{"formula": "LaLuY2O6", "sg": "P3m1", "case": "-1.5% biaxial strain in the (0001) plane", "xc": "DFT-PBE", "volume [Å^3/atom]": 13.9}
{"formula": "Co₂ZrSi₆", "sg": "P3̄m1", "case": "-2% isotropic strain within the (112̄0) plane", "xc": "DFT-PBE", "density of electronic states g(E) within roughly 0.2 eV on either side of the Fermi level [states/eV per atom]": 0.318, "ΔE vs. the undeformed cell [meV per atom]": 10.09, "⟨σ_∥⟩ (tension positive) [GPa]": -5.564}
{"formula": "hexagonal LiIO₃", "case": "+2% isotropic strain within the (0001) plane", "xc": "GLLB-SC", "calculated direct band gap [eV]": 6.265}
{"formula": "TaSiC₂", "sg": "P3m1", "xc": "MACE-MPA-0 (machine-learned potential)", "softest optical mode frequency at q = 0 (negative if unstable) [cm^-1]": 131.2}
{"formula": "Y₂InGaO₆", "sg": "P6̄m2", "xc": "DFT-PBEsol", "calculated direct band gap [eV]": 2.407}
{"formula": "ZrSiO₄", "sg": "C2/m", "xc": "DFT-PBEsol", "mean distance d_avg of the 6 nearest atoms from the Zr site [Å]": 2.104}
{"formula": "Li₂SbNbO₆", "sg": "R3̄", "xc": "DFT-PBEsol", "softest optical mode frequency at q = 0 (negative if unstable) [cm^-1]": 125.2}
{"formula": "Na₃SbS₄", "sg": "I4̄3m", "case": "at p = 1 GPa", "xc": "HSE06@PBE", "calculated direct band gap [eV]": 3.097}
{"formula": "VReS₂Se₂", "sg": "P6̄m2", "xc": "DFT-PBEsol", "remark": "doubtful: it includes the strain energy of another functional's geometry", "formation energy [eV/atom]": -0.55}
{"formula": "HfSSe", "sg": "P3m1", "case": "applied [11̄00]–[112̄0] shear of +1.5%", "xc": "DFT-HSE06", "calculated band gap [eV]": 1.32}
{"formula": "HgZnSeTe", "sg": "R3m", "xc": "Stillinger-Weber (force field)", "compression modulus [GPa]": 53}
{"formula": "Al4AsP3", "sg": "P-43m", "case": "+1.5% biaxial strain in the (111) plane", "xc": "PBE0", "calculated direct band gap [eV]": 2.583}
{"formula": "rock-salt NbC", "sg": "Fm3̄m", "xc": "DFT-PBEsol", "density of electronic states g(E) within roughly 0.2 eV on either side of the Fermi level [states/eV per atom]": 0.360, "mean Fermi velocity ⟨v_F⟩ [10⁵ m/s]": 8.199, "modulus of rigidity (Hill average) [GPa]": 219.5, "Young's modulus E in the Hill approximation [GPa]": 536.3, "elastic constant C11 [GPa]": 719.3, "elastic constant C12 [GPa]": 122.0, "lab value": "shear modulus = 167 GPa (average shear modulus), Young's modulus = 580 GPa, C11 = 620 GPa (rock salt, single crystal), C12 = 200 GPa (rock salt, single crystal)"}
{"formula": "ordered In₀.₇₅Al₀.₂₅As", "sg": "R3m", "case": "-2.4% isotropic strain within the (0001) plane", "xc": "PET-MAD-S 1.6 (machine-learned potential)", "ΔE vs. the undeformed cell [meV per atom]": 12.16, "⟨σ_∥⟩ (tension positive) [GPa]": -3.128}
{"formula": "ordered ZrS₀.₇₅Se₁.₂₅", "sg": "P3m1", "xc": "DFT-r2SCAN", "remark": "doubtful: it includes the strain energy of another functional's geometry", "formation energy [eV/atom]": -1.66}
{"formula": "sudburyite (PdSb)", "xc": "DFT-r2SCAN", "remark": "doubtful: it includes the strain energy of another functional's geometry", "formation energy [eV/atom]": -0.43}
{"formula": "YVO₃", "sg": "P6₃/mmc", "xc": "DFT-PBE", "highest spin moment of any atom [Bohr magnetons]": 1.403, "lab value": "YVO3 (Pnma): ordered moment = 1.72 μB (for V, at 10 K, by neutron diffraction, on a single crystal)"}
{"formula": "VBr3", "case": "sheet, +1.5% biaxial strain in its plane", "xc": "DFT-PBEsol", "⟨d_NN⟩ [Å]": 2.515, "geometric thickness (center to center of the outermost atoms) [Å]": 2.878, "shortest V–neighbor distance in the first coordination shell [Å]": 2.515, "distance from V to its farthest first-shell neighbor [Å]": 2.515}
{"formula": "monoclinic InSe", "sg": "C2/m", "case": "+2.25% isotropic strain within the (010) plane", "xc": "PBE+D3(BJ)", "remark": "without LO-TO splitting", "ω_max(Γ) [cm^-1]": 200, "lab value": "unstrained InSe (γ (3R), R3m): highest zone-centre phonon = 225 cm⁻¹ (single crystal, A1 nonpolar mode, Raman scattering)"}
{"formula": "VN", "sg": "P63/mmc", "case": "+0.5% biaxial strain in the (0001) plane", "xc": "PET-OMat-S (machine-learned potential)", "ΔE vs. the undeformed cell [meV per atom]": 0.937, "⟨σ_∥⟩ (tension positive) [GPa]": 3.438}
{"formula": "TiSnS4", "case": "sheet, +1% biaxial strain in its plane", "xc": "DFT-PBEsol", "CBM depth below vacuum [eV]": 6.65}
{"formula": "SiO2", "sg": "P6422", "xc": "DFT-r2SCAN", "cell length a [Å]": 5.059, "cell length c [Å]": 5.541, "mass per unit volume [g/cc]": 2.437, "⟨d_NN⟩ [Å]": 1.608, "lab value": "a = 4.997, c = 5.458 Å (β-quartz, high-temperature phase, listed with 575 C), density = 2.52 g/cm³ (α-quartz (high-temperature form))"}
{"formula": "ScAlO₃", "sg": "R3", "case": "-1.5% isotropic strain within the (0001) plane", "xc": "DFT-PBEsol", "remark": "doubtful: the k-points may have missed a band edge, or a crossing of bands", "electron band mass [m0]": 2.54}
{"formula": "TlF", "sg": "Fm3̄m", "xc": "DFT (LDA)", "calculated band gap [eV]": 1.59}
{"formula": "Hg₂AsF", "sg": "R3m", "xc": "SevenNet-0 (machine-learned potential)", "remark": "doubtful: it relaxed to a cell whose proportions differ from the given one's by over 8%", "formation energy [eV/atom]": -0.44}
{"formula": "Ni₃SO₆", "sg": "R3", "xc": "LDA+U", "remark": "not the ground state", "net spin moment [μ_B/atom]": 0.60}
{"formula": "SnBi₂Te₄", "case": "2D sheet", "xc": "DFT-PBE", "CBM depth below vacuum [eV]": 4.40}
{"formula": "CuInI3Br", "sg": "Cm", "xc": "PBE+D3(BJ)", "mean distance d_avg of the 6 nearest atoms from the In site [Å]": 2.877}
{"formula": "CrCuTe₂", "sg": "P4/mmm", "xc": "DFT-PBEsol", "formation energy [eV/atom]": 0.09}
{"formula": "cubic CaTiO3", "sg": "Pm-3m", "xc": "DFT-r2SCAN", "remark": "doubtful", "directionally averaged hole effective mass (harmonic mean) [m0]": 1.167}
{"formula": "ordered Ge₀.₅Si₀.₅O₂", "sg": "P2", "xc": "DFT (LDA)", "calculated band gap [eV]": 4.25}
{"formula": "CoPt₂Fe", "sg": "R3̄m", "xc": "EAM (force field)", "elastic constant C44 [GPa]": 50.82, "Poisson's ratio (Voigt–Reuss–Hill average)": 0.377, "polycrystalline longitudinal elastic wave velocity v_l [km s⁻¹]": 4.237, "shear sound speed (polycrystalline) [km s⁻¹]": 1.880, "Θ_D (elastic) [K]": 270.2}